Computed values

| formula | space group | theory | average volume per atom [Å³/atom] | expt. |
|---|---|---|---|---|
| Bi2CuSbSe5 | Pnma | r²SCAN+rVV10 | 27.6 | - |
| Mn2Al3Ge | P21 | DFT-r2SCAN | 14.2 | - |
| Ti2B2C | R-3m | DFT-r2SCAN | 9.2 | - |
| LaMoBO6 | P2_1 | DFT-r2SCAN | 12.9 | volume = 12.79 Å³/atom (293 K, diffraction) |